DFT results

DFT (r2SCAN) predicts that Cu2 Ge1 S1 Se2 (#44) has a volume of 20.4 Å³/atom.
PET-OMat-S+D3(BJ) (machine-learned potential) predicts that Ba1 Bi1 K1 (#216) has a volume of 47.6 Å³/atom.
DFT (PBEsol) predicts that Ag1 Pd1 Zn3 (#15) has a volume of 14.4 Å³/atom.
GFN1-xTB (tight binding) predicts that ordered Sn<sub>0.5</sub>Si<sub>0.125</sub>Ge<sub>0.375</sub> (#160) has a volume of 28.2 Å³/atom.
PET-MAD-S 1.6 (machine-learned potential) predicts that Al1 B3 Ga1 N5 (#160) (at 5 GPa) has a volume of 7.7 Å³/atom.
DFT (PBEsol) predicts that Ga1 In1 Po1 Se2 (#9) has a volume of 31.2 Å³/atom.
In experiments on unstrained NbAs (I41md), the volume is 17.39 Å³/atom (diffraction). DFT (PBEsol) gives niobium arsenide (NbAs) (#109) (+2% biaxial strain in the (110) plane) a volume of 17.7 Å³/atom.
optB88-vdW+U gives Cu2BiAlOSe3 (P1) a volume of 21.2 Å³/atom.
SCAN gives Cu1 Ni1 (#221) a volume of 10.7 Å³/atom.
When BiNbO4 (P-1) is measured, the volume is 13.55 Å³/atom (diffraction). r2SCAN+D3(BJ) predicts that bismuth niobate (BiNbO<sub>4</sub>) (#60) has a volume of 14.0 Å³/atom.
PET-OMat-S (machine-learned potential) gives Ge1 Si1 Ta1 (#123) a volume of 15.6 Å³/atom.
vdW-DF3-opt2 predicts that Ca1 Cl4 Na2 (#12) has a volume of 25.3 Å³/atom.
In the lab, HfB2 (P6/mmm) shows a volume of 9.90 Å³/atom (diffraction). BEEF-vdW predicts that hexagonal hafnium diboride has a volume of 9.9 Å³/atom.
rev-vdW-DF2 gives Hf1 S2 Se4 Zr2 (#156) (+0.75% biaxial strain in the (0001) plane) a volume of 24.4 Å³/atom.
DFT (r2SCAN) gives kesterite silver zinc tin sulfide a volume of 23.0 Å³/atom.
DFT (r2SCAN) gives Ag2 P2 Zr1 (#164) a volume of 18.5 Å³/atom.